Calculated properties

Calculations on BiSrBaF2 (I4mm, #107) with DFT-PBEsol yield a lowest optical-branch frequency at the BZ center (negative for an imaginary mode) of 65.73 cm⁻¹.
With DFT-r2SCAN, we obtain for a Cd substitutional on Ag in AgSr2O2Br (R-3m, #166) (on 1 of 4 sublattice sites) a net spin magnetic moment per cell of 1 μB and a maximum spin magnetic moment on a single atom of 0.163 μB.
Calculations on neutral B at an interstitial site in AlAu5Mg4 (P4/mmm, #123) (40-atom supercell, referenced to the pure elements) with DFT-r2SCAN (remark: doubtful) yield an energy of formation of 2.34 eV.
With DFT-PBEsol, we obtain for a slab model of the (11-20) surface of VTi2WC4 (~8 Å thick, outermost Ti replaced by Nb) a work function of 4.24 eV.
With HISS, we obtain for MnMg4STe4(100) surface (I-4, #82) (thickness t = 9.8 Å) a maximum spin magnetic moment on a single atom of 4.558 μB.
Calculations on Mo3W6Nb2 (C2/m, #12) with DFT-r2SCAN yield a smallest interatomic separation of 2.723 Å.
Calculations on MnAl (P4/mmm) with DFT-PBEsol yield a unit cell dimension a of 2.729 Å, a lattice parameter c of 3.423 Å, a ρ of 5.336 g/cm^3, an average distance from each atom to its closest neighbor of 2.579 Å and a smallest interatomic separation of 2.579 Å. In the lab, it shows a = 2.773, c = 3.608 Å (powder, synchrotron X-ray diffraction). In the lab, MnAl (τ (L1_0), P4/mmm) shows a density of 5.2 g/cm³.
Calculations on RhTa2 (I4/mcm, #140) with DFT-r2SCAN yield an atomic volume of 17.0 Å³/atom.